Within DFT-PBE, B1 lanthanum monosulfide (-1% biaxial strain parallel to (001)) is found to have a density of electronic states g(E) within roughly 0.2 eV on either side of the Fermi level of 0.574 states/eV per atom, a Fermi-surface average of v_F of 6.888 10⁵ m/s, an elastic strain energy of 3.654 meV per atom and a mean in-plane stress (negative in compression) of -2.286 GPa.
Within DFT-PBEsol, PdCeMg [P-62m] is found to have a ΔH_f of -0.47 eV/atom.
ordered W0.75Mo0.25O3 [Pmm2] (+3% axial strain in the [001] direction) was studied in DFT-PBEsol, where its elastic strain energy equals 4.926 meV per atom and its axial stress under uniaxial loading (tensile positive) equals 3.568 GPa.
CuYLaS4 [I4mm] (at 20 GPa) was studied in DFT-PBEsol, where its cell length a equals 3.972 Å, its lattice constant c equals 14.88 Å, its ρ equals 5.939 g/cm³, its mean nearest-neighbor separation equals 2.386 Å, its shortest Cu–neighbor distance in the first coordination shell equals 2.156 Å and its longest center-to-vertex distance in the Cu coordination polyhedron equals 2.169 Å.
PdCoSi2 [P21] was studied in WC (remark: doubtful: it includes the strain energy of another functional's geometry), where its ΔH_f equals -0.47 eV/atom.
Within DFT (r2SCAN), lead palladium oxide (PbPdO2) [Imma] (-0.75% axial strain in the [001] direction) is found to have a theoretical band gap E_g of 0.00 eV.
Experimentally, Mg0.25Zn0.75O (alloy, wurtzite, P63mc) has a band gap of 3.8 eV (film, 300 K, optical absorption). MgZn3O4 [P-43m] (-3% uniaxial strain along [001]) was studied in hybrid DFT (HSE06), where its theoretical minimum direct band gap equals 2.875 eV.
Within optB88-vdW, Heusler InNi2Mg (-1.5% biaxial strain parallel to (001)) is found to have an average volume per atom of 14.5 A^3/atom.
In the lab, unstrained IrNbGe (Pnma) shows a volume of 15.52 Å³/atom (diffraction). IrNbGe [Pnma] (+1.5% biaxial strain parallel to (001)) was studied in DFT-PBE, where its average volume per atom equals 16.1 A^3/atom.
Within DFT-PBEsol, Nb2Se5 [Pmm2] is found to have an average volume per atom of 25.5 A^3/atom.
Within LDA (VWN), boron nitride (BN) [Fmm2] (+1.2% axial strain in the [100] direction) is found to have an effective mass of electrons of 0.47 m_0.
Within PBE+D3(BJ), ordered In0.75Ga0.25Te [P3m1] is found to have a cell length a of 4.250 Å, a lattice constant c of 17.38 Å, a ρ of 5.648 g/cm³, a mean nearest-neighbor separation of 2.761 Å, a shortest Ga–neighbor distance in the first coordination shell of 2.623 Å and a longest center-to-vertex distance in the Ga coordination polyhedron of 2.738 Å.
Zn3InScO6 [R3m] (+1% uniaxial strain along [11-20]) was studied in DFT (r2SCAN), where its average volume per atom equals 12.6 A^3/atom.
cadmium zirconate (CdZrO3) [R3c] (+1% biaxial strain parallel to (10-10)) was studied in MACE-MPA-0+D3(BJ) (machine-learned potential), where its average volume per atom equals 13.4 A^3/atom.
Within DFT-PBE, MnCdTe2 [Pmmm] (remark: doubtful) is found to have a density of electronic states g(E) within roughly 0.4 eV on either side of the Fermi level of 0.219 states/eV per atom.
Within DFT (LDA), ReWS2Te2 [P-6m2] (at 6 GPa) is found to have a density of electronic states g(E) within roughly 0.2 eV on either side of the Fermi level of 0.349 states/eV per atom.